First-principles data

Calculations on Nb2Pd3Pt3 (space group Pmmm) (1 + 1 superlattice) with MACE-MPA-0 (machine-learned potential) yield a B0 of 235 GPa.
With DFT-PBEsol, we obtain for Ir4In3Pb3 (space group P2/m) (1 + 1 superlattice) a B0 of 132 GPa.
With PET-OMAD-S (machine-learned potential), we obtain for ordered Zn0.5Hg0.5AsP (space group C2) (1/1 superlattice) a B0 of 49 GPa.
With MACE-MPA-0 (machine-learned potential), we obtain for ScPtPdZn (space group I-4m2) a B0 of 142 GPa.
With DFT-PBEsol, we obtain for NaCuMnTe2 (space group P3m1) a B0 of 34 GPa.
With PET-OMAD-S (machine-learned potential), we obtain for ordered RbIn0.5Ga0.5AsH (space group P3m1) (1/1 superlattice) a B0 of 29 GPa.
With PET-MAD-S 1.6 (machine-learned potential), we obtain for ordered RhAl0.5Ga0.5 (space group Fm-3m) (1/1 superlattice) a B0 of 182 GPa.
Calculations on ordered CsCuS0.5Se0.5 (space group Amm2) with PET-MAD-S 1.6 (machine-learned potential) yield a B0 of 16 GPa.
Calculations on YPtPdIn (space group P6_3mc) with MACE-MPA-0 (machine-learned potential) yield a B0 of 103 GPa.
With SevenNet-l3i5 (machine-learned potential), we obtain for Sr4AgAuO4F2 (space group C2/m) a B0 of 56 GPa.
Calculations on BaSrSe4Te2 (space group P-4) (1 + 1 superlattice) with MACE-MPA-0 (machine-learned potential) yield a B0 of 29 GPa.
With PET-OMat-S (machine-learned potential), we obtain for ordered Ba0.5Sr0.5Mg3Ag2 (space group Pmmm) (1/1 superlattice) a B0 of 36 GPa.
Calculations on Sr2Ag2Pd2ZnGe3 (space group P2) (2/2 superlattice) with PET-OMAD-S (machine-learned potential) yield a B0 of 76 GPa.
Calculations on CoAgCu4 (space group Amm2) (1 + 1 superlattice) with EAM (force field) yield a B0 of 122 GPa.
With DFT (r2SCAN), we obtain for rock-salt indium antimonide (space group Fm-3m) a B0 of 55 GPa. As measured, InSb (F-43m) has a bulk modulus of 48.1 GPa (single crystal, 0 K, ultrasonic pulses).
With SevenNet-0 (machine-learned potential), we obtain for ordered Cr2FeAl0.5Ga0.5 (space group Pmmm) (1/1 superlattice) a B0 of 212 GPa.